Simulation summary

rhombohedral TaAg4Sb3O12 (R3m) / r2SCAN / volume 13.8 Å³ per atom
tetragonal titanium iron ruthenium boride (Ti9Fe2Ru18B8) (P4/mbm) / r2SCAN / volume 12.3 Å³ per atom [measured: volume 12.32 Å³/atom (293 K, diffraction)]
Si5C2F12 (P-43m) / rev-vdW-DF2 / volume 15.7 Å³ per atom
tetragonal manganese gallium phosphide (Mn2Ga6P) (P4/mmm) / r2SCAN / volume 17.4 Å³ per atom
monoclinic copper sulfide (CuS2) (C2/m) / r2SCAN+rVV10 / volume 16.4 Å³ per atom [measured: CuS2 (P21): volume 15.50 Å³/atom (293 K, diffraction)]
SbO(AsO4) (C2/c) / r2SCAN+rVV10 / volume 13.2 Å³ per atom [measured: SbO(AsO4) (P212121): volume 14.04 Å³/atom (diffraction)]
monoclinic ruthenium iridium oxide (Ru2IrO5) (C2/m) / r2SCAN / volume 11.0 Å³ per atom
MnV2S4 (C2/m) / r2SCAN+rVV10 / volume 17.1 Å³ per atom
monoclinic lanthanum zinc sulfide (La2ZnS4) (P2_1/m) / r2SCAN+rVV10 / volume 23.4 Å³ per atom
trigonal lanthanum oxide (La4O5) (P-3m1) / r2SCAN / volume 19.6 Å³ per atom
PrMn2Si2 (I4/mmm) / r2SCAN / volume 18.1 Å³ per atom [measured: volume 17.05 Å³/atom (diffraction)]
rhombohedral ScAg3GeO5 (R-3m) / r2SCAN / volume 13.1 Å³ per atom
orthorhombic Ti-W-Mn compound TiW4Mn5 (Cmmm) / r2SCAN / volume 15.5 Å³ per atom
trigonal RhSc3Mn2Na4S10 (P3m1) / r2SCAN / volume 19.7 Å³ per atom
monoclinic AuSbO2 (C2/c) / r2SCAN+rVV10 / volume 18.0 Å³ per atom
tetragonal yttrium bismuth tin oxide (YBiSnO6) (P4_2nm) / r2SCAN+rVV10 / volume 13.5 Å³ per atom
Al2SnSi2 (Amm2) / r2SCAN / volume 19.9 Å³ per atom
Al3V3Si2B2O16 (P1) / HSE06 / volume 8.6 Å³ per atom
rhombohedral bismuth ruthenium oxide (BiRuO5) (R-3c) / r2SCAN+rVV10 / volume 11.7 Å³ per atom
orthorhombic tungsten antimonide (W7Sb8) (Pmna), without spin polarization / r2SCAN+rVV10 / volume 23.3 Å³ per atom
orthorhombic ZrAsSe (Immm) / r2SCAN+D4 / volume 20.5 Å³ per atom
hexagonal niobium nitride (NbN) (P-62m) / r2SCAN / volume 11.5 Å³ per atom [measured: NbN (Fm-3m): volume 10.57 Å³/atom (diffraction)]
GeIrO4 (P21/c) / r2SCAN / volume 10.0 Å³ per atom
CsCuFe2Se3S (Pc) / r2SCAN / volume 29.0 Å³ per atom
tetragonal strontium niobium molybdenum oxide (Sr2NbMoO6) (P4/mcc) / r2SCAN / volume 12.9 Å³ per atom
Zr3CoC3 (Pmmm) / PBEsol / volume 12.8 Å³ per atom
trigonal bismuth manganese vanadium telluride (BiMnV2Te2) (P-3m1) / r2SCAN+rVV10 / volume 23.2 Å³ per atom
tetragonal aluminum bismuth antimonide (Al2BiSb) (I-42d) / r2SCAN+rVV10 / volume 30.5 Å³ per atom
tetragonal neodymium cobalt germanide (NdCo2Ge2) (I4/mmm) / r2SCAN / volume 16.6 Å³ per atom
hexagonal molybdenum nitride (MoN2) (P-6m2) / r2SCAN / volume 9.5 Å³ per atom
orthorhombic strontium calcium lutetium oxide (SrCaLu2O5) (Cmc2_1) / r2SCAN / volume 14.2 Å³ per atom
rhombohedral yttrium carbide (Y9C) (R-3m) / r2SCAN / volume 30.5 Å³ per atom